Computed values

[PBE] TaP (space group I41md): volume = 15.9 Å³ per atom
[LDA] LT-TiPtGe, at p = 12 GPa: volume = 15.9 Å³ per atom
[PBEsol] monoclinic ordered FeSe0.5S1.5 (space group Pm): volume = 13.8 Å³ per atom
[PET-OMAD-S (machine-learned potential)] hexagonal MoP, at p = 8 GPa: volume = 13.6 Å³ per atom [experimental value: MoP (P-6m2) at ambient pressure: volume = 14.35 Å³/atom (diffraction)]
[PBEsol] tetragonal SrMoO4: volume = 14.4 Å³ per atom [experimental value: volume = 14.59 Å³/atom (diffraction)]
[r2SCAN] Pt: volume = 15.3 Å³ per atom [experimental value: volume = 15.08 Å³/atom (diffraction)]
[PBEsol] hexagonal La2O2S, at p = 4 GPa: volume = 18.6 Å³ per atom [experimental value: La2O2S (P-3m1) at ambient pressure: volume = 19.70 Å³/atom (diffraction)]
[PBE] cubic TiWMoAl (space group F-43m): volume = 15.7 Å³ per atom
[rigid-ion Morse (force field)] cassiterite (SnO2): volume = 12.0 Å³ per atom [experimental value: volume = 11.92 Å³/atom (diffraction)]
[PBE+D3(BJ)] cubic BaF2 (space group Fm-3m): volume = 20.2 Å³ per atom [experimental value: volume = 19.86 Å³/atom (diffraction)]
[PBEsol] AgRhO2 (space group R-3m): volume = 12.0 Å³ per atom
[LDA] cubic NaLiS (space group F-43m): volume = 18.8 Å³ per atom
[PET-OMAD-S (machine-learned potential)] BaSe3 (space group P-421m): volume = 27.1 Å³ per atom [experimental value: volume = 28.15 Å³/atom (diffraction)]
[PBEsol] AlBN2 (space group P3m1), -2.25% uniaxial strain along [1-100]: volume = 8.1 Å³ per atom
[PBE+rVV10L] tetragonal TiTaW2 (space group P4/mmm): volume = 16.5 Å³ per atom
[optB88-vdW] Na2O (space group Fm-3m), -2% uniaxial strain along [001]: volume = 13.9 Å³ per atom [experimental value: unstrained Na2O (Fm-3m): volume = 14.25 Å³/atom (diffraction)]
[PBEsol] rock-salt TaC (space group Fm-3m): volume = 11.0 Å³ per atom [experimental value: volume = 11.04 Å³/atom (diffraction)]
[LDA] magnesite (MgCO3): volume = 9.1 Å³ per atom [experimental value: volume = 9.30 Å³/atom (diffraction)]
[LAK] hcp Mg (space group P6_3/mmc): volume = 22.3 Å³ per atom [experimental value: volume = 23.79 Å³/atom (diffraction)]
[PBEsol] xenotime-type LuPO4: volume = 11.5 Å³ per atom [experimental value: volume = 11.44 Å³/atom (298 K, diffraction)]
[PET-OMat-S (machine-learned potential)] tetragonal Ta2CuAl (space group P4/mmm): volume = 15.9 Å³ per atom
[LDA] antifluorite Na2Se (space group Fm-3m), -1.5% uniaxial strain along [001]: volume = 24.3 Å³ per atom [experimental value: unstrained Na2Se (Fm-3m): volume = 26.31 Å³/atom (diffraction)]
[revPBE] InP: volume = 27.1 Å³ per atom [experimental value: volume = 25.27 Å³/atom (diffraction)]
[PBE] antifluorite Rb2Te (space group Fm-3m): volume = 53.7 Å³ per atom
[PBEsol] delafossite ScCuO2 (space group R-3m): volume = 12.6 Å³ per atom [experimental value: volume = 12.75 Å³/atom (diffraction)]
[r2SCAN] rhombohedral ordered Ga0.5Al0.5Sb (space group R-3m): volume = 23.7 Å³ per atom
[PBEsol] AlAg (space group R-3m): volume = 16.2 Å³ per atom
[PBE] trigonal Al2GaN3 (space group P-3m1): volume = 8.9 Å³ per atom
[GFN1-xTB (tight binding)] InN, (0001)-plane biaxial strain: +3%: volume = 18.0 Å³ per atom [experimental value: unstrained InN (P63mc): volume = 15.39 Å³/atom (diffraction)]
[r2SCAN] tetragonal Hf2Au (space group I4/mmm): volume = 20.3 Å³ per atom [experimental value: volume = 20.19 Å³/atom (diffraction)]
[PBE] cubic V (space group Im-3m): volume = 13.5 Å³ per atom [experimental value: volume = 13.73 Å³/atom (diffraction)]
[PBEsol] alpha-Pt2Si, at p = 2 GPa: volume = 15.2 Å³ per atom [experimental value: Pt2Si (I4/mmm) at ambient pressure: volume = 15.49 Å³/atom (diffraction)]